Simulation summary

- cubic gallium phosphide: DFT (PBE) (remark: without LO-TO splitting) highest-frequency Γ mode without LO–TO splitting 345 cm⁻¹ [experiment: highest zone-centre phonon 364.8 cm⁻¹ (far-infrared ellipsometry)]
- CrFeNi₂ (space group P4mm): MEAM (force field) (remark: without LO-TO splitting) highest-frequency Γ mode without LO–TO splitting 271 cm⁻¹
- ordered Na₀.₅Li₀.₅Cl (space group P4/mmm), (001) biaxial strain, ε = -1.5%: DFT (PBE) (remark: without LO-TO splitting) highest-frequency Γ mode without LO–TO splitting 235 cm⁻¹
- RuNiAl₂ (space group P4/mmm), (001) biaxial strain, ε = +3%: DFT (PBE) (remark: without LO-TO splitting) highest-frequency Γ mode without LO–TO splitting 387 cm⁻¹